Computed values

LiCu2P2 [I4/mmm] was studied in r²SCAN, where its crystallographic density D_x equals 4.61 g/cm^3, its E_hull (compound itself excluded from the hull) equals -20 meV per atom, its cohesive energy E_c equals 3.61 eV/atom and its density of states at the Fermi energy equals 0.18 per eV per atom.
Within r²SCAN, the (0001) surface of SrCaN [R3m] is found to have a surface formation energy of 0.45 J m-2.
Within HSE06, Ga₂₀La₁₂O₄₇Se [P1] is found to have a volume per atom of 12.9 Å³/atom.
Within HSE06, KInTe2 [I4/mcm] is found to have a volume per atom of 35.4 Å³/atom. Measurements on it find a volume of 33.78 Å³/atom (296 K, diffraction).
TiNi₂O₄ [P4₃22] was studied in r²SCAN, where its volume per atom equals 10.4 Å³/atom.
RuYSi₂ [P2₁/m] was studied in r²SCAN, where its heat of formation equals -0.90 eV/atom.
Within the study of adsorption in HSE06 (starting from r²SCAN+rVV10's structures), the (10-10) surface of RbYTe2 [P63/mmc] is found to have a ΔE_ads(CO) at the HSE06 level of -0.47 eV.
Cu on Mg's site in Mg5Te4Se [P3m1] was studied in the study of a defect (r²SCAN+rVV10, against HSE06's band edges), where its defect formation energy at mid-gap under the most favorable growth conditions equals 0.39 eV.
Within r²SCAN, Zr₂La₂O₇ [Fd3̄m] is found to have a net spin moment of 0.00 μB/atom.
orthorhombic Bi₂SiO₅ [Cmc2₁] was studied in HSE06 with spin-orbit coupling where it matters, at 300 K, where its conduction-band DOS effective mass from HSE06 equals 0.77 m₀.
Within RPBE, the ZrHf₃N(010) surface [Pmn2₁] is found to have an adsorption energy of atomic hydrogen at the GGA-RPBE level of -0.96 eV.
Within the study of adsorption in BEEF-vdW (on RPBE's structures), the CaF2-type CoSi₂(111) surface is found to have a BEEF-vdW ensemble spread in ΔE_ads(CO) of 0.18 eV.